First-principles data

Within optB86b-vdW, Cd6S2Te3Se [P1, #1] is found to have a hole mass (harmonic mean over directions) of 0.157 m_e.

scheelite-type lutetium arsenate was studied in SevenNet-0+D3(BJ) (machine-learned potential), where its volume equals 11.2 Å³/atom. Measurements on LuAsO4 (I41/amd) find a volume of 12.53 Å³/atom (diffraction).

Zr3S2Se4 [P3m1] (on the lattice of Ti3S2Se4) was studied in r2SCAN+D3(BJ), where its density of states within about 0.2 eV of the Fermi level equals 0.116 states/eV per atom.

Within r2SCAN-L, BaIrRhB2 [I-4m2, #119] is found to have a volume of 17.7 Å³/atom.

Within DFT (PBEsol), PbZn4Te5 [Imm2] is found to have a mean electron mass of 0.66 m_e.

Rb2BiOF5 [I4mm, #107] was studied in SevenNet-0 (machine-learned potential) (remark: without LO-TO splitting), where its top optical phonon equals 616 cm-1.

Within r2SCAN meta-GGA, Ba2Br5 [Ibam] (-0.75% biaxial strain in the (001) plane) is found to have a density of states within about 0.4 eV of the Fermi level of 0.220 states/eV per atom, an energy relative to the unstrained cell of 0.669 meV/atom and a mean in-plane stress, positive in tension of -0.440 GPa.

TaVN [P-3m1, #164] was studied in DFT (PBEsol), where its density of states within about 0.2 eV of the Fermi level equals 0.537 states/eV per atom, its shear modulus (Hill average) equals 111.5 GPa, its Young's modulus (Hill average) equals 293.2 GPa, its elastic constant C11 equals 432.6 GPa, its elastic constant C12 equals 115.8 GPa and its elastic constant C13 equals 217.9 GPa.

Within DFT (PBEsol), Al3Y2GaN6 [P-6m2, #187] is found to have a mean electron mass of 0.21 m_e.

high-temperature hexagonal barium aluminate was studied in rigid-ion Morse (force field), where its volume equals 14.8 Å³/atom. When it is measured, the volume is 14.82 Å³/atom (diffraction).

Within DFT-LDA, RbCdP [P4/nmm, #129] is found to have a volume of 25.4 Å³/atom.

V4GaGe [P4/mmm, #123] (biaxially strained by -2% in the (001) plane) was studied in r2SCAN meta-GGA, where its density of states within about 0.2 eV of the Fermi level equals 0.679 states/eV per atom, its energy relative to the unstrained cell equals 11.75 meV/atom and its mean in-plane stress, positive in tension equals -7.222 GPa.

vacancy-ordered double perovskite cesium hexabromostannate was studied in N12, where its lowest optical phonon at the zone centre (negative if imaginary) equals 19.46 cm⁻¹, its mean electronic relative permittivity equals 3.122, its long-wavelength refractive index (mean over directions) equals 1.767 and its birefringence (extraordinary less ordinary index) equals 0.000.

Cd2Zn3O5 [Imm2, #44] was studied in r2SCAN meta-GGA, where its lowest optical phonon at the zone centre (negative if imaginary) equals 49.84 cm⁻¹, its mean lattice thermal conductivity at 300 K equals 11.62 W/(m K) and its mean lattice thermal conductivity at 300 K with a single isotope of each element equals 12.17 W/(m K).

SrSbBiO6 [P312, #149] was studied in HSE06 hybrid DFT, where its calculated band gap equals 3.31 eV.

CdHe2HfF6 [Fm-3m, #225] (at the lattice parameters of CdHe2TiF6) was studied in SevenNet-l3i5 (machine-learned potential), where its lowest optical phonon at the zone centre (negative if imaginary) equals -151.4 cm⁻¹.

Within vdW-DF2, HfMo2C3 [P-3m1, #164] is found to have a density of states within about 0.2 eV of the Fermi level of 0.546 states/eV per atom.

Within r2SCAN meta-GGA, TiZn2Ge [P4/mmm, #123] (at the lattice parameters of HfZn2Ge) is found to have a mean distance to the nearest neighbour of 2.782 Å and a mean distance from the Ti site to its 12 nearest neighbours of 2.834 Å.

MgZn4Se4Te [Cm] was studied in DFT (PBEsol), where its energy of formation equals -0.71 eV/atom.

lithium hexafluorosilicate (Li2SiF6) [P-31m, #162] was studied in r2SCAN meta-GGA (remark: without LO-TO splitting), where its top optical phonon equals 704 cm-1.

BaSe2Te [Cc, #9] was studied in DFT (PBEsol) (remark: doubtful), where its hole mass (harmonic mean over directions) equals 0.538 m_e.

Zr6PtSi2 [P-62m, #189] was studied in HSE06 hybrid DFT, where its calculated band gap equals 0.00 eV.

Within r2SCAN meta-GGA, CdAu2Al [P4/mmm] is found to have a volume of 17.7 Å³/atom.

CsLiGeF6 [P312, #149] (biaxially strained by +3% in the (0001) plane) was studied in SevenNet-l3i5 (machine-learned potential), where its energy relative to the unstrained cell equals 4.746 meV/atom and its mean in-plane stress, positive in tension equals 1.365 GPa.

Lu6As2PSb3 [C2/m, #12] (at the lattice parameters of La6As2PSb3) was studied in DFT (PBEsol), where its density of states within about 0.4 eV of the Fermi level equals 0.160 states/eV per atom.

SrZn2GaSi [I4mm, #107] was studied in HSE06 hybrid DFT, where its volume equals 19.9 Å³/atom.

Ti4CAs2N [P-3m1] (on the lattice of Ti4CSb2N) was studied in r2SCAN+SOC, where its density of states within about 0.2 eV of the Fermi level equals 0.557 states/eV per atom.

Within HSE06 hybrid DFT, BaIrSnO6 [P312, #149] (remark: not the ground state) is found to have a bulk modulus of 92 GPa.

carbon (C) [Fd-3m, #227] (uniaxial [111] strain of -2.4%) was studied in SCC-DFTB (tight binding), where its volume equals 5.5 Å³/atom. Experiment gives unstrained C (Fd-3m) a volume of 5.67 Å³/atom (283 K, diffraction).

Sr6In2GaSi3 [C2] was studied in MACE-MPA-0 (machine-learned potential), where its energy of formation equals -0.43 eV/atom.

Within DFT (PBEsol), Rb2MgZnSTe2 [Cm, #8] is found to have a lowest optical phonon at the zone centre (negative if imaginary) of 49.03 cm⁻¹, a mean electronic relative permittivity of 5.125 and a long-wavelength refractive index (mean over directions) of 2.264.

Within DSH, Cs2LiRhF6 [P-3m1, #164] is found to have a calculated smallest direct gap of 8.965 eV.